First-principles data

## MnPtBr6 [R-3, rhombohedral]
r2SCAN+rVV10 results
maximum spin magnetic moment on a single atom: 4.566 μB

## CaVZnF6 [P312, trigonal], on the lattice of SrVZnF6
ωB97X results
maximum spin magnetic moment on a single atom: 2.701 μB

## NiY2GeO6 [R-3, rhombohedral]
DFT-HSE06 results
maximum spin magnetic moment on a single atom: 1.737 μB

## wolframite-type nickel molybdate, +2% biaxial strain in the (010) plane
DFT-PBEsol results
remark: not the ground state
maximum spin magnetic moment on a single atom: 1.487 μB
strain energy per atom: 6.976 meV atom⁻¹
average in-plane stress (tensile positive): 5.373 GPa
measured: unstrained NiMoO4 (C2/m): ordered moment = 1.45 μB (for Ni, 1.5 K, neutron powder diffraction)

## EuMg6In2 [P4/mmm]
PBEsol+U results
maximum spin magnetic moment on a single atom: 6.757 μB

## α-molybdenum trichloride [C2/m, monoclinic]
rVV10 results
maximum spin magnetic moment on a single atom: 1.399 μB

## Cu2NiSiO4 [P2/m, monoclinic], -1.6% uniaxial strain along [001]
DFT-PBEsol results
maximum spin magnetic moment on a single atom: 1.510 μB
strain energy per atom: 2.200 meV atom⁻¹
uniaxial stress (+ tensile, − compressive): -4.330 GPa

## ZnMn3Te4 [R3m, rhombohedral]
optPBE-vdW results
remark: not the ground state
maximum spin magnetic moment on a single atom: 4.319 μB

## FeVF6 [Fm-3m]
DFT (LDA) results
remark: not the ground state
maximum spin magnetic moment on a single atom: 3.782 μB

## CoPt3O6 [Cmmm, orthorhombic], at 4 GPa
DFT-PBEsol results
remark: not the ground state
maximum spin magnetic moment on a single atom: 2.529 μB

## MoN2F4 [P-1, triclinic], -0.8% uniaxial strain along [100]
HISS results
maximum spin magnetic moment on a single atom: 1.237 μB

## CuCrO2 (cuprous chromite) [Cmcm, orthorhombic], +3% uniaxial strain along [100], other dimensions held
optPBE-vdW results
maximum spin magnetic moment on a single atom: 2.758 μB
strain energy per atom: 6.727 meV atom⁻¹
uniaxial stress (+ tensile, − compressive): 6.683 GPa
measured: CuCrO2 (R-3m): ordered moment = 2.8 μB (for Cr, give or take 0.2, the largest moment of an elliptical helix, at 5 K, by neutron diffraction, on a single crystal)